Crystal & Space group & System & Functional & Remark & Result & experimental value \\
\hline
Ba$_2$YZrO$_6$ & C2/m & ε$_{biax}$ = +2.4% in the (001) plane, all other strains zero & GAM & - & density of states within about 0.2 eV of the Fermi level 0.943 states/eV per atom; energy relative to the unstrained cell 12.64 meV/atom; mean in-plane stress, positive in tension 5.382 GPa & - \\
VNi$_2$Sn & Fm-3m & lattice fixed to that of NbNi$_2$Sn & HSE06 & without LO-TO splitting & highest zone-center phonon frequency 209 cm-1 & - \\
Ti$_5$Pt$_3$ & P-4m2 & - & PET-OMat-S (machine-learned potential) & - & shear modulus (Hill average) 78.57 GPa; Young's modulus (Hill average) 205.6 GPa; elastic constant C11 301.6 GPa; elastic constant C12 110.3 GPa; elastic constant C13 116.3 GPa; elastic constant C33 321.7 GPa & - \\
V$_4$AuC$_2$P & P-6m2 & - & PET-OMat-S (machine-learned potential) & - & bulk modulus 188 GPa & - \\
CaIr$_2$As$_2$ & I4/mmm & - & PBEsol & - & density of states within about 0.2 eV of the Fermi level 0.411 states/eV per atom & - \\
BaSr$_3$Zn$_4$In$_4$ & Pm & - & r2SCAN & without LO-TO splitting & highest zone-center phonon frequency 154 cm-1 & - \\
LiCu$_2$VS$_3$Se & Cm & - & PBEsol & - & transverse speed of sound in a polycrystal 1.959 km/s; elastic Debye temperature 234.9 K & - \\
Nb2Cu & I4/mcm & - & TM & - & density of states within about 0.2 eV of the Fermi level 0.883 states/eV per atom & - \\
Ti$_2$PtAl$_3$ & P3m1 & - & EAM (force field) & doubtful: it relaxed to a cell whose proportions differ from the given one's by over 8% & lowest optical phonon at the zone centre (negative if imaginary) 39.50 cm⁻¹ & - \\
VNi$_5$ & Cmmm & - & HISS & - & volume 10.5 Å³/atom & - \\
LiZn$_2$ScSe$_4$ & I-42m & - & PBEsol & without LO-TO splitting & highest zone-center phonon frequency 355 cm-1 & - \\
CaLa$_2$InN & P4/mmm & lattice fixed to that of SrLa$_2$InN & LDA (VWN) & - & density of states within about 0.2 eV of the Fermi level 0.533 states/eV per atom & - \\
CsLiMnTe$_2$ & I-4m2 & ε$_{biax}$ = +1.6% in the (001) plane, all other strains zero & PBEsol+DMFT & not the ground state & largest lasting moment of a d shell in the paramagnet 4.822 μB; largest instantaneous moment of a d shell 4.841 μB & - \\
TiIn3N4 & Pm & - & GFN1-xTB (tight binding) & - & bulk modulus 88 GPa & - \\
LuScS$_2$Cl$_2$ & Pmm2 & - & rVV10 & - & volume 24.4 Å³/atom & - \\
LiInS$_2$ & R3m & - & mTASK & - & mean electron effective mass 0.29 m_e & - \\
InGaAl2Sb4 & Amm2 & - & TASK & - & hole mass (harmonic mean over directions) 0.161 m_e & - \\
4H-SiC & - & +3% shear, axes [0001] and [1-100] & non-SCC DFTB (tight binding) & without LO-TO splitting & highest zone-center phonon frequency 815 cm-1 & unstrained SiC (3-layer polytype, F-43m): highest zone-centre phonon = 795 cm⁻¹ (Raman) \\
WGe2 & I4/mmm & -2% biaxial strain in the (001) plane & OFR2 & - & volume 14.5 Å³/atom & - \\
Cd2HgSSe2 & P1 & - & HSE06 & - & calculated band gap 1.08 eV & - \\
Hg$_3$ZnSeTe$_3$ & Pmm2 & ε$_{biax}$ = +2.4% in the (001) plane, all other strains zero & Stillinger-Weber (force field) & - & energy relative to the unstrained cell 11.15 meV/atom; mean in-plane stress, positive in tension 2.312 GPa & - \\
BaAgI2Br & C2 & - & r2SCAN & - & mean electron effective mass 0.32 m_e & - \\
stannite Cu2MnSnSe4 & I-42m & +2% biaxial strain in the (001) plane & PBEsol & - & lowest optical phonon at the zone centre (negative if imaginary) 53.78 cm⁻¹ & - \\
Ru3PdAl4 & Im-3m & - & r2SCAN & - & longitudinal speed of sound in a polycrystal 6.806 km/s; transverse speed of sound in a polycrystal 3.859 km/s; elastic Debye temperature 538.2 K & - \\